Simulation summary

| Formula | Symmetry | Case | Method | Remark | Result | observed |
|---|---|---|---|---|---|---|
| CdSnPAs | R3m | (11-20) facet, 6.4 Å slab | PBEsol | doubtful | electronic DOS in a window of about ±0.2 eV centered on the Fermi energy 0.341 states/eV per atom | - |
| Al2Cu | P-3m1 | (10-10) facet, 5.0 Å slab | PBEsol | - | electronic DOS in a window of about ±0.2 eV centered on the Fermi energy 0.457 states/eV per atom | - |
| LiMg2Ag | Fm-3m | (1 1 0) facet, 9.4 Å slab | r²SCAN+rVV10 | - | electronic DOS in a window of about ±0.2 eV centered on the Fermi energy 0.403 states/eV per atom | - |
| TiNbRu2 | P4/mmm | - | LDA | - | electronic DOS in a window of about ±0.2 eV centered on the Fermi energy 0.808 states/eV per atom; Fermi-surface average of vF 3.363 10⁵ m/s | - |
| CrB-type zirconium monosilicide | - | (0 1 0) facet, 19.9 Å slab | PBEsol | - | electronic DOS in a window of about ±0.2 eV centered on the Fermi energy 0.577 states/eV per atom | - |
| NiPt | R-3m | - | PBE | - | electronic DOS in a window of about ±0.2 eV centered on the Fermi energy 1.421 states/eV per atom; Fermi-surface average of vF 3.398 10⁵ m/s; degree of spin polarisation around EF -67.87 %; max. atomic spin moment ms 0.803 Bohr magnetons | Ni0.5Pt0.5 (alloy, Fm-3m): ordered moment 0.28 μB (for Ni, magnetic diffuse neutron scattering) |
| PtNi4 | C2/m | (1 0 0) facet, 10.8 Å slab | RPBE | - | electronic DOS in a window of about ±0.2 eV centered on the Fermi energy 1.604 states/eV per atom; degree of spin polarisation around EF -74.72 %; max. atomic spin moment ms 0.781 Bohr magnetons | - |
| SrZrGaSb | Amm2 | - | PBE | - | electronic DOS in a window of about ±0.2 eV centered on the Fermi energy 0.652 states/eV per atom; Fermi-surface average of vF 3.425 10⁵ m/s | - |
| C38-type manganese aluminum germanide | - | (1 0 0) facet, 3.8 Å slab | PBEsol | - | electronic DOS in a window of about ±0.2 eV centered on the Fermi energy 0.824 states/eV per atom; max. atomic spin moment ms 2.854 Bohr magnetons | - |
| LiCd | Fd-3m | (001) surface, 11.3 Å film | LDA | - | electronic DOS in a window of about ±0.2 eV centered on the Fermi energy 0.330 states/eV per atom | - |
| MnFeNi | P3m1 | (11-20) surface, 3.6 Å film | vdW-DF-C09 | doubtful | electronic DOS in a window of about ±0.2 eV centered on the Fermi energy 1.774 states/eV per atom | - |
| Al3Ag | Pm-3m | (1 1 1) facet, 4.7 Å slab | PBE | - | electronic DOS in a window of about ±0.2 eV centered on the Fermi energy 0.651 states/eV per atom | - |